RuAlTi2N4 (space group P-6m2) was studied in r2SCAN+D3(BJ)-ATM, where its mean density of states in a window of roughly ±0.2 eV centred on EF equals 0.338 states/eV per atom.
La2Mg2Sb2N (space group I4/mmm) was studied in DFT-r2SCAN, where its mean density of states in a window of roughly ±0.2 eV centred on EF equals 0.323 states/eV per atom, its VRH shear modulus G equals 40.92 GPa, its E_Hill equals 101.1 GPa, its c11 equals 111.6 GPa, its c12 equals 58.94 GPa and its c13 equals 24.56 GPa.
Chevrel-phase NpMo6Se8 (space group R-3) (+1.5% biaxial strain in the (0001) plane) was studied in DFT-HSE06, where its maximum spin magnetic moment on a single atom equals 3.320 μ_B.
AuFeSb4 (space group P2/m) ((001)-plane biaxial strain: -3%) was studied in PET-OMat-S (machine-learned potential), where its energy relative to the unstrained structure equals 15.87 meV per atom and its direction-averaged in-plane stress σip (positive for tension) equals -3.715 GPa.
Within DFT-HSE06, Cs2PoI6 (space group Fm-3m) is found to have a calculated E_gap of 2.32 eV.
Co2Pt5Zr (space group I4/mmm) (nonmagnetic calculation) was studied in OFR2, where its mean density of states in a window of roughly ±0.4 eV centred on EF equals 1.435 states/eV per atom.
ordered Ta0.25Nb0.75As0.25P0.75 (space group Cm) (-4.5% biaxial (001) strain at constant perpendicular cell length) was studied in TPSS, where its mean density of states in a window of roughly ±0.2 eV centred on EF equals 0.127 states/eV per atom.
Ti2Sn3SSe9 (space group P3m1) was studied in GW (G0W0 from HSE06), where its calculated E_gap equals 0.77 eV.
Ga2Pt2ScMg (space group P-3m1) was studied in DFT (LDA) (remark: doubtful: it includes the strain energy of another functional's geometry), where its ΔHf equals -0.88 eV/atom.
Within PBEsol+DMFT, V2MgSe4 (space group Fd-3m) is found to have a maximum long-time d-shell magnetic moment in the paramagnetic phase of 2.116 μ_B and a max. d-shell μ_inst of 2.422 μ_B.
Within DFT-PBEsol, cubic double perovskite NbAlSr2O6 ((001)-plane biaxial strain: +3%) (remark: doubtful) is found to have a directionally averaged hole effective mass (harmonic mean) of 1.190 m0.
Gd3Co2Zn (space group P4/mmm) was studied in PET-OMat-S (machine-learned potential), where its average volume per atom equals 20.9 Å³/atom.
InCuSi2O6 (space group R3) (+1% biaxial (0001) strain at constant perpendicular cell length) was studied in M06-SX, where its calculated E_gap equals 2.82 eV.
ZnHgPb3S5 (space group R3m) was studied in SevenNet-0 (machine-learned potential) (remark: without LO-TO splitting), where its highest-frequency Γ mode without LO–TO splitting equals 268 cm-1.
Within DFT-r2SCAN, AuIrS4 (space group P2/m) (+2.25% biaxial (001) strain at constant perpendicular cell length) (remark: doubtful) is found to have a conduction-band effective mass of 0.52 m0.
Hf4CoNi3Si4 (space group Pmm2) was studied in r2SCAN+rVV10, where its ΔHf equals -0.41 eV/atom.
CuO (space group Cmce) (uniaxially strained by -0.5% along [100]) was studied in MACE-MPA-0 (machine-learned potential) (remark: doubtful: it relaxed to a cell whose proportions differ from the given one's by over 8%), where its average volume per atom equals 11.2 Å³/atom. When unstrained CuO (C2/c) is measured, the volume is 10.11 Å³/atom (diffraction).
Within MACE-MPA-0 (machine-learned potential), CdPb4S4Se (space group R3m) is found to have an average volume per atom of 26.4 Å³/atom.
Within MACE-MPA-0 (machine-learned potential), SnZnTm (space group P63/mmc) is found to have a ΔHf of -0.47 eV/atom.
C5H7N11O6 (space group P-1) (at 2 GPa) was studied in HSE06+D3(BJ), where its calculated lowest direct band-gap energy E_dir equals 3.062 eV.
Within DFT-PBEsol, Rh7Au (space group Fm-3m) (uniaxially strained by +1.2% along [110]) is found to have a calculated E_gap of 0.00 eV.
Within DFT-PBEsol, ordered Sn0.5Si0.5O2 (space group P312) is found to have a directionally averaged hole effective mass (harmonic mean) of 1.565 m0.
SiH3Cl (space group Cmc21) was studied in HSE06+D3 (remark: doubtful), where its directionally averaged hole effective mass (harmonic mean) equals 1.790 m0.
Within PBEsol+DMFT, AlNi7 (space group Fm-3m) is found to have a maximum long-time d-shell magnetic moment in the paramagnetic phase of 0.225 μ_B, a max. d-shell μ_inst of 1.036 μ_B and a quasiparticle mass enhancement factor m*/mb of 1.980.